Ba7CuFe6F34 (C2/m): theory against experiment

### Volume
| source | value | notes |
|---|---|---|
| lab | 15.11 Å³/atom | diffraction |
| lab | 14.93 Å³/atom | diffraction |
| r²SCAN+U | 15.17 Å³/atom | calculated |